Computed values

crystal; symmetry; method; result; expt.
LiAcRh₄; P-6m2; r2SCAN meta-GGA; volume 17 Å³ per atom; -
L12 TiPt₃ (111); Pm-3m; PET-MAD, on a structure that it relaxed and DFT didn't; "O adsorption energy from a machine-learned potential (structure relaxed with the same potential) -0.30 eV; E_ads(CO) from MLIP relaxation -1.42 eV; adsorption energy difference E_ads(O) − E_ads(CO) from MLIP relaxations 1.12 eV"; -
Sm₃ReO₈; P2₁/c; r2SCAN meta-GGA; ΔEf -3.1 eV atom⁻¹; -
tetragonal BiOCl; P4/nmm; optB86b-vdW; "ρ 7.68 g cm⁻³; ΔE vs. competing phases -123 meV/atom"; density = 7.72 g/cm³ (tetragonal, 298 K)
lithium tungsten oxide (Li₂WO₄); R-3; r2SCAN meta-GGA; volume 13 Å³ per atom; volume = 13.61 Å³/atom (diffraction)
B impurity in strained Si(001) under Sb (ε = +4%, Δμ_Sb = −0.45 eV); -; VASP (PBE); "threshold chemical potential for clearing -1.01 eV; phase-boundary distance 0.43 eV; ΔE (segregation) -0.0275 eV"; -
Ni₃Sb₂Se₂; C2/m; r2SCAN meta-GGA; ΔEf -0.3 eV atom⁻¹; -
GaInAs₂ deformed to +2% strain; -; VASP (HSE06, coarse mesh); "log10(direct Auger coefficient Cn) -28.02 cm⁶/s; log10 of the direct hhe Auger coefficient -27.69 cm⁶/s; energy of the lowest X or L valley above the Γ valley 0.652 eV"; -